crystal	symmetry	case	functional	remark	result	measured
C50H56F4N4S2	#2	-	HSE06+D3(BJ)	doubtful	harmonic mean of the directional hole effective masses 3.552 m0	-
Y4PdCu2Zn	R-3m	-	MACE-MPA-0 (machine-learned potential)	-	atomic volume 22 A^3/atom	-
triclinic tetrathiafulvalene (C6H4S4)	-	under 1.5 GPa pressure	rVV10	-	atomic volume 13 A^3/atom	C6H4S4 (P-1) at ambient pressure: volume = 14.46 Å³/atom (100 K, diffraction)
S1 Se1 Si1	#14	+1% [001] uniaxial strain	r²SCAN+D3(BJ)	-	electron effective mass 0.73 m0	-
Al1 Br6 Sr1	#225	-	DFT-PBEsol	-	enthalpy of formation -1.3 eV/atom	-
Sn4 Ti7	#166	-	MACE-MPA-0 (machine-learned potential)	-	atomic volume 19 A^3/atom	-
Al2 B2 Cr1 Nb3	#156	-	DFT (LDA)	-	electronic density of states near the Fermi level (within about 0.2 eV) 0.452 states/eV per atom	-
S1 Se3 Si2	#12	C2/m ordered phase, 0% dissimilar pairs	rVV10	-	total-energy difference E − E(ordered Cm) -0.407 meV/atom	-
Co1 Ir1 Ta1	#194	-	PBEsol+DMFT	-	theoretical electronic band gap 0.0 eV	-
I4 In2 Sn1	#12	-	SG4	-	atomic volume 43 A^3/atom	-
Al1 Cr2 Lu1 O6	#146	lattice fixed to that of ScCr2AlO6	HSEsol	-	bulk modulus B 268 GPa	-
cadmium aluminate	#74	-	DFT (LDA)	doubtful: it includes the strain energy of another functional's geometry	enthalpy of formation -2.5 eV/atom	CdAl2O4 (phase not stated): formation enthalpy = -1919 kJ/mol (298 K)